HSEsol gives α-silicon nitride (+1.5% (11-20) biaxial strain) a computed lowest direct bandgap of 6.132 eV. Experimentally, unstrained Si3N4 (P31c) has an optical gap of 5.6 eV (powder, diffuse reflectance edge).
DD-r2SCANH+SOC predicts that Cd5Se3Te2 in Imm2 has a computed lowest direct bandgap of 1.444 eV. Experimentally, CdSe0.6Te0.4 (hexagonal, P63mc) has a band gap of 1.55 eV (film, optical absorption).